First-principles data

trigonal Ba3 Mg1 Sb6 Zn5 (space group P31m) | DFT (r2SCAN) | crystallographic density Dx: 5.572 g/cm^3 | mean nearest-neighbour distance: 2.885 angstrom | cell length a: 7.989 angstrom | lattice parameter c: 8.055 angstrom | mean nearest-neighbour (NN) distance of zinc for a coordination number of 4: 2.760 angstrom | mean nearest-neighbour (NN) distance of magnesium for a coordination number of 4: 2.832 angstrom
orthorhombic B1 Fe1 (0 0 1) (space group Pnma), 4.0-Å-thick slab | DFT (PBEsol) | WF: 4.88 eV [experiment: B1 Fe1 (Pnma): work function 3.6 eV]
Sr2Pd2Ga (space group Immm), (100) surface, 4.3 Å film | rMGGAC | density of states N(E) averaged over approximately EF ± 0.2 eV: 0.549 states/eV per atom
monoclinic S2 Sb2 Se1 (space group C2/m) | HSE06+D3(BJ) | computed maximum bandgap in the neighbourhood of the Fermi energy: 1.426 eV | computed ε(lowest unoccupied) − ε(highest occupied): 1.426 eV [experiment: S2 Sb2 Se1 (alloy, Pnma): band gap 1.42 eV (film, optical transmission)]